DFT results

DFT (PBE) predicts that tetragonal Tl2InSbS4 (I-42m) has a cell volume per atom of 30.2 Å³/atom.
rev-vdW-DF2 predicts that Ge2SbGaTe5 (P3m1) (+1.5% biaxial strain in the (0001) plane) has a cell volume per atom of 28.6 Å³/atom.
DFT (PBEsol) predicts that monoclinic IrNi7Si8 (Cm) (ε_biax = +3% in the (001) plane) has a cell volume per atom of 12.5 Å³/atom.
DFT (PBE) gives orthorhombic Na6Cl5Br (Cmmm) (ε_biax = -0.5% in the (010) plane) a cell volume per atom of 23.5 Å³/atom.
CHGNet 0.3.0 (machine-learned potential) gives Pt5NiSi3 (Amm2) (remark: doubtful: it relaxed to a cell whose proportions differ from the given one's by over 8%) a cell volume per atom of 14.7 Å³/atom.
DFT-LDA gives trigonal Al3AsSb2 (P3m1) a cell volume per atom of 26.3 Å³/atom.
r2SCAN+D3(BJ) predicts that monoclinic Al2Ga6Te3Se3S2 (Pm) (pressure: 4.5 GPa) has a cell volume per atom of 23.3 Å³/atom.
DFT (PBEsol) gives monoclinic Pt3NiGe2Si2 (Pm) a cell volume per atom of 14.7 Å³/atom.
PET-MAD-S 1.6 (machine-learned potential) predicts that rhombohedral BaHgO2 (R-3m) (uniaxial strain ∥ [1-100]: +2.4%) has a cell volume per atom of 24.1 Å³/atom. In experiments on unstrained BaHgO2 (P6322), the volume is 20.59 Å³/atom (diffraction).
PBEsol+D3(BJ) gives 3R-tungsten(IV) sulfide (R3m) a cell volume per atom of 16.4 Å³/atom. Experimentally, it has a volume of 17.74 Å³/atom (diffraction).
r2SCAN meta-GGA predicts that hexagonal WMo2C3 (P-6m2) (pressure: 6 GPa) has a cell volume per atom of 10.2 Å³/atom.
PET-OMat-S (machine-learned potential) gives MgSO4 (Cmcm) (+0.8% uniaxial strain along [010]) a cell volume per atom of 11.6 Å³/atom. In experiments on unstrained MgSO4 (Cmcm), the volume is 10.96 Å³/atom (4 K, diffraction).
DFT (PBE) predicts that monoclinic AuCuMn2Sb2 (Cm) has a cell volume per atom of 20.6 Å³/atom.
PET-OMat-S (machine-learned potential) gives trigonal PdCuIn (P3m1) a cell volume per atom of 16.2 Å³/atom.
DFT (PBEsol) predicts that cubic lead hafnium oxide (Pm-3m) has a cell volume per atom of 13.9 Å³/atom. Measurements on PbHfO3 (Pbam) find a volume of 14.10 Å³/atom (100 K, diffraction).
SevenNet-0 (machine-learned potential) gives tetragonal Pb2TiTaO6 (P4/mmm) a cell volume per atom of 13.2 Å³/atom.
DFT (PBE) gives tetragonal TaVSe5 (I4mm) (pressure: 4.5 GPa) a cell volume per atom of 33.3 Å³/atom.
PBE+D3 gives face-centered cubic gold a cell volume per atom of 17.2 Å³/atom. Experiment gives Au (Fm-3m) a volume of 16.96 Å³/atom (diffraction).
PET-OMat-S (machine-learned potential) gives monoclinic MgCdZn2O4 (Cm) a cell volume per atom of 13.4 Å³/atom.
PBE+D3 gives wurtzite ZnS (P63mc) a cell volume per atom of 19.5 Å³/atom. Experiment gives it a volume of 19.81 Å³/atom (diffraction).
PBE+D3(BJ) gives Zr2Se3Te (Cm) (+1% biaxial strain in the (100) plane) a cell volume per atom of 25.9 Å³/atom.
WC gives α-Sr3P2O8 (R-3m) (uniaxial strain ∥ [11-20]: +1%) a cell volume per atom of 12.6 Å³/atom. Experimentally, unstrained Sr3P2O8 (R-3m) has a volume of 12.76 Å³/atom (diffraction).
MACE-MPA-0 (machine-learned potential) gives trigonal CoNi7Si4 (P-3m1) (pressure: 5 GPa) a cell volume per atom of 10.6 Å³/atom.
DFT (PBE) gives hexagonal Zr2Fe3In3Sn (P63/mcm) a cell volume per atom of 18.9 Å³/atom.
DFT (PBEsol) gives TiMoS5 (Pmn21) (remark: doubtful: the cell's symmetry or starting geometry may have kept it from a lower structure) a cell volume per atom of 22.9 Å³/atom.
r2SCAN meta-GGA predicts that orthorhombic LaSO (Cmce) has a cell volume per atom of 19.6 Å³/atom. Measurements on LaSO (Cmce) find a volume of 19.43 Å³/atom (diffraction).
PET-OMat-S (machine-learned potential) gives tetragonal BiSmCuO4 (I4mm) (uniaxial strain ∥ [100]: +1.6%) a cell volume per atom of 14.0 Å³/atom.
CHGNet 0.3.0 (machine-learned potential) predicts that rhombohedral Li2RhPtGa4 (R-3m) has a cell volume per atom of 14.4 Å³/atom.
SevenNet-l3i5+D3(BJ) (machine-learned potential) gives CuAu-ordered Ga2SbAs (P-4m2) a cell volume per atom of 25.6 Å³/atom.
PET-OMat-S (machine-learned potential) gives wurtzite InN (P63mc) a cell volume per atom of 16.1 Å³/atom. As measured, it has a volume of 15.39 Å³/atom (diffraction).
DFT-LDA gives rhombohedral CoNiSi2As2 (R3m) a cell volume per atom of 14.0 Å³/atom.
DFT (PBEsol) gives delta-molybdenum mononitride (P63mc) (ε_biax = +0.75% in the (0001) plane) a cell volume per atom of 9.9 Å³/atom. When unstrained MoN (P63mc) is measured, the volume is 10.01 Å³/atom (diffraction).